DFT results

NbP (Fm-3m) was studied in DFT (PBEsol), where its bulk modulus B0 equals 185 GPa. Experimentally, NbP (I41md) has a bulk modulus of 207 GPa (synchrotron XRD in a diamond anvil cell).

Within PET-MAD-S 1.6 (machine-learned potential), ScGaAl2N4 (No. 6) is found to have an atomic volume of 11.6 A^3/atom.

ordered Ta1.5Nb0.5O5 (No. 6) was studied in MACE-MPA-0 (machine-learned potential), where its atomic volume equals 14.3 A^3/atom.

Within DFT (PBEsol), Sn3N4 (No. 159) (+2.4% uniaxial strain along [1-100]) is found to have a calculated direct band gap of 0.194 eV. Experimentally, unstrained Sn3N4 (γ, spinel, Fd-3m) has a band gap of 1.55 eV.

Within DFT (PBE), Pb3S2Se (No. 65) is found to have a harmonic mean of the directional hole effective masses of 0.137 m_0.

V2O5 (No. 12) was studied in PBE0, where its calculated electronic band gap equals 3.05 eV. As measured, V2O5 (Pmmn) has an optical gap of 2.31 eV (powder, diffuse reflectance).

Zr3W3Al2C4 (No. 164) was studied in DFT (PBE), where its lowest zone-centre optic mode frequency (negative when imaginary) equals 51.78 cm-1.

Within DFT (PBEsol), PbVN2 (No. 166) is found to have a Fermi-surface average of vF of 4.656 10⁵ m/s.

Within DFT (PBE), fluorite-type HgF2 is found to have a lowest zone-centre optic mode frequency (negative when imaginary) of 165.3 cm-1.

Within DFT (PBEsol), Ca2TiSiO6 (No. 225) is found to have a harmonic mean of the directional hole effective masses of 1.030 m_0.

Within DFT (PBE), WC-type MoP (at 10 GPa) is found to have an atomic volume of 13.9 A^3/atom. Experimentally, MoP (P-6m2) at ambient pressure has a volume of 14.35 Å³/atom (diffraction).

An isolated sheet of ordered W0.5Mo0.5Te2 was studied in HSE06@PBE, where its calculated electronic band gap equals 1.53 eV.

MgPbO2 (No. 99) was studied in MACE-MPA-0+D3(BJ) (machine-learned potential), where its stiffness matrix element C44 equals 6.69 GPa and its VRH Poisson's ratio equals 0.304.

Mn6ZnGeC2 (No. 123) (+6.75% shear strain between [100] and [001]) was studied in DFT (PBEsol), where its DOS near EF (about ±0.2 eV) equals 0.754 states/eV per atom, its spin polarisation in the vicinity of the Fermi level equals -40.24 %, its maximum site-projected spin moment equals 2.206 Bohr magnetons, its energy difference ΔE with respect to the unstrained lattice equals 10.24 meV per atom and its τ equals 4.805 GPa.

Within DFT (PBEsol), W3Re (Immm) is found to have a bulk modulus B0 of 350 GPa.

ordered Cd0.2Zn0.8S (No. 160) was studied in PET-OMAD-S (machine-learned potential), where its formation enthalpy equals -0.77 eV per atom.

Within MACE-MPA-0 (machine-learned potential), PdCuSn8 (No. 21) (-2.4% uniaxial strain along [100]) is found to have an energy difference ΔE with respect to the unstrained lattice of 2.094 meV per atom and an axial stress under uniaxial loading (tensile positive) of -1.144 GPa.

Within DFT (PBEsol), Hf2ZrTiSi4 (No. 6) (+1.5% biaxial strain in the (100) plane, other dimensions held) is found to have a mean NN distance of 2.571 Å, a minimum distance from Hf to its nearest neighbors of 2.664 Å and a maximum first-shell bond length around hafnium of 2.927 Å.

Within DFT (PBEsol), CdZnSeTe (P3m1) is found to have an atomic volume of 27.9 A^3/atom.

Within DFT (PBEsol), CaInGe (No. 189) (remark: doubtful) is found to have a DOS near EF (about ±0.2 eV) of 0.333 states/eV per atom.

Li2MnN2 (No. 164) was studied in DFT (r2SCAN), where its formation enthalpy equals -0.64 eV per atom.

CaGa4O7 (No. 15) (+2% biaxial strain in the (001) plane) was studied in DFT (PBE), where its maximum first-shell bond length around calcium equals 2.474 Å and its out-of-plane strain normal to (001) equals -1.626 %.

Within DFT (LDA), orthorhombic InS (+1.5% shear strain between [100] and [001]) is found to have a calculated direct band gap of 1.413 eV. Measurements on unstrained InS (orthorhombic, Pnnm) find a smallest direct gap of 2.58 eV (single crystal, 10 K, optical absorption).

CdZnSnGeO6 (No. 146) (+1.8% shear strain between [0001] and [1-100]) was studied in DFT (PBEsol), where its mean NN distance equals 1.974 Å, its minimum distance from O to its nearest neighbors equals 1.914 Å and its maximum first-shell bond length around oxygen equals 2.324 Å.